Simulation summary

compound & symmetry & system & expt. & method & remark & result \\
\hline
AlTaO$_{4}$ & C2/m, no. 12 & (001) plane strained biaxially by -3%, remaining dimensions unchanged & - & DFT (PBE) & - & electron effective mass m* 1.05 m_0 \\
wurtzite BP & P63mc & -1% biaxial strain in the (0001) plane & BP (F-43m): smallest direct gap = 4.25 eV (film, photo- and electroreflectance) & HSE06@PBE & - & theoretical min. direct gap 3.668 eV \\
ordered WSe$_{0.5}$Te$_{1.5}$ & Pm, no. 6 & +1.5% uniaxial deformation along [010] & - & r2SCAN+D3(BJ) & - & maximum distance from Se to its first-shell neighbors 2.699 angstrom; mean transverse normal strain -0.517 % \\
ordered Ga$_{0.5}$Al$_{0.5}$N & P3m1, no. 156 & P3m1 chemical order, 50% hetero-pairs & - & SevenNet-0 (machine-learned potential) & - & energy measured from that of the P3m1 ordering with an unlike-pair fraction of 25% 1.010 meV per atom \\
InBAsSb & Pmm2 & - & - & MACE-MPA-0 (machine-learned potential) & - & lowest zone-center optical phonon frequency (negative if imaginary) 60.54 cm-1 \\
MoSeTe & P$\bar{6}$m2, no. 187 & (0001)-plane biaxial strain: +1% & - & PBE+D3(BJ) & without LO-TO splitting & maximum zone-center phonon frequency (no LO-TO splitting) 333 cm-1 \\
ordered Mg$_{0.75}$Cd$_{0.25}$O & Pm$\bar{3}$m, no. 221 & (111)-plane biaxial strain: -1.5% & - & MACE-MPA-0+D3(BJ) (machine-learned potential) & - & strain energy E$_{s}$ 4.799 meV per atom; avg. in-plane stress (+ = tension) -4.938 GPa \\
Pt$_{3}$S$_{2}$Se$_{4}$ & C2/m, no. 12 & uniaxial strain ∥ [010]: -2.4%, transverse dimensions constant & - & rev-vdW-DF2 & - & DOS near E$_{F}$ (about ±0.2 eV) 0.169 states/eV per atom; strain energy E$_{s}$ 6.857 meV per atom; uniaxial tensile stress (negative in compression) -4.490 GPa \\
ScAlO$_{3}$ & I4/mcm, no. 140 & at a pressure of 4 GPa & - & DFT (PBEsol) & doubtful & directional harmonic mean hole mass ⟨1/m$_{h}$*⟩⁻¹ 1.090 m_0 \\
Sn2Pb2Se3Te & P4/mmm & - & - & DFT (LDA) & - & Hill shear modulus 33.20 GPa; Young's modulus E in the Hill approximation 83.02 GPa; c$_{11}$ 149.2 GPa; c$_{12}$ 8.70 GPa; c$_{13}$ 8.46 GPa; c$_{33}$ 149.2 GPa \\
BaMoO$_{3}$ & Pm$\bar{3}$m, no. 221 & at the lattice parameters of BaBiO$_{3}$ & - & DFT (r2SCAN) & - & DOS near E$_{F}$ (about ±0.2 eV) 0.610 states/eV per atom \\
cubic SrTiO3 & Pm-3m & -4.5% biaxial strain in the (001) plane & unstrained SrTiO3 (Pm-3m): volume = 11.85 Å³/atom (diffraction) & MACE-MPA-0 (machine-learned potential) & - & volume 11.6 Å3/atom \\
hexagonal CuSe & - & (0001)-plane biaxial strain: +0.8% & unstrained CuSe (P63/mmc): volume = 19.31 Å³/atom (diffraction) & DFT (PBEsol) & - & volume 19.7 Å3/atom \\
SnSi2 & P-3m1 & - & - & DFT (PBEsol) & - & DOS near E$_{F}$ (about ±0.2 eV) 0.302 states/eV per atom \\
SiBr3 & C2/m & - & - & DFT (LDA) & without LO-TO splitting & maximum zone-center phonon frequency (no LO-TO splitting) 550 cm-1 \\
BaZnOS & Cmcm, no. 63 & - & band gap = 3.9 eV (powder, diffuse reflectance) & DFT (LDA) & - & theoretical E$_{gap}$ 2.13 eV \\
Bi$_{3}$SbTe$_{6}$ & R3m, no. 160 & (0001)-plane biaxial strain: -3% & - & DFT (LDA) & doubtful: the gap is so narrow that the bands may be crossed or inverted & theoretical E$_{gap}$ 0.13 eV \\
Pb3Ta2O8 & C2 & - & - & DFT (r2SCAN) & - & formation enthalpy -2.22 eV atom⁻¹ \\
CdI2-type HfS$_{2}$ & - & - & highest zone-centre phonon = 336 cm⁻¹ (single crystal, Raman scattering) & DFT (LDA) & without LO-TO splitting & maximum zone-center phonon frequency (no LO-TO splitting) 335 cm-1 \\
BaSrMn$_{2}$O$_{6}$ & P4/mmm, no. 123 & - & - & MACE-MPA-0 (machine-learned potential) & not the ground state & volume 12.4 Å3/atom \\
Co$_{3}$NiC$_{2}$ & Pm, no. 6 & (001)-plane biaxial strain: +2.4% & - & DFT (LDA) & - & DOS near E$_{F}$ (about ±0.2 eV) 0.626 states/eV per atom \\
L12 TiPt$_{3}$ & Pm$\bar{3}$m, no. 221 & - & - & DFT (r2SCAN) & - & lowest zone-center optical phonon frequency (negative if imaginary) 100.9 cm-1 \\
Ag$_{2}$In$_{2}$SeS$_{3}$ & C2, no. 5 & - & - & DFT (PBEsol) & doubtful: the gap is so narrow that the bands may be inverted & electron effective mass m* 0.05 m_0 \\
GeSi9C2 & Cm & - & - & DFT (r2SCAN) & - & DOS near E$_{F}$ (about ±0.4 eV) 0.086 states/eV per atom \\